We ran PET-OMAD-S (machine-learned potential) on CaAuSb [P6₃mc] and found that its cell volume per atom is 23.7 Å^3/atom. Measurements on CaAuSb (P63/mmc) find a volume of 23.85 Å³/atom (diffraction).
When Hf₃Pd [P4/mmm] is calculated with HSE12s, the cell volume per atom is 20.3 Å^3/atom.